Computed values

formula & symmetry & case & functional & remark & result & lab value \\
\hline
Cu2AuSbSe4 & I-42m, No. 121 & - & vdW-DF2 & - & density of states within about 0.4 eV of the Fermi level 0.603 states/eV per atom & - \\
HfCu2 & P6/mmm, No. 191 & +1.5% (0001) biaxial strain & SG4 & - & density of states within about 0.2 eV of the Fermi level 0.532 states/eV per atom; mean Fermi velocity 4.444 10⁵ m/s; mean in-plane stress, positive in tension 3.306 GPa & - \\
Cd2LaZn3 & P6/mmm, No. 191 & in the unit cell of Mg2LaZn3 & DFT-PBEsol & - & resistivity times mean free path, ρλ (along c) 13.60 10⁻¹⁶ Ω m² & - \\
TaNbTiSi6 & P2 & - & DFT-PBEsol & - & elastic Debye temperature 644.6 K & - \\
cubic rhenium(VI) oxide & - & - & WC & - & volume 13.3 Å³ per atom & volume = 13.02 Å³/atom (diffraction) \\
Pb3HgTe4 & R3m, No. 160 & - & DFT (r2SCAN) & - & energy of formation -0.27 eV per atom & - \\
NiGaP & F-43m, No. 216 & in the unit cell of NiAlP & DFT (LDA) & - & lowest optical phonon at the zone centre (negative if imaginary) 246.0 cm⁻¹ & - \\
KNaCdS2 & I-4m2 & - & r2SCAN+D3(BJ) & - & mean electron mass 0.27 electron masses & - \\
WPt2 & I4/mmm & - & rev-vdW-DF2 & doubtful: the average over energy may be far from the value at the Fermi level itself, and can even change the other way & density of states within about 0.2 eV of the Fermi level 0.562 states/eV per atom & - \\
Rb2MnBr4 & I4/mmm, No. 139 & - & r2SCAN+rVV10 & not the ground state & largest spin moment on one atom 4.625 μB & - \\
Mg3CdS4 & Cmmm, No. 65 & - & r2SCAN-L & - & energy of formation -1.37 eV per atom & - \\
TeCl3 & Cm, No. 8 & - & HSE06+D3 & - & lowest optical phonon at the zone centre (negative if imaginary) 26.13 cm⁻¹ & - \\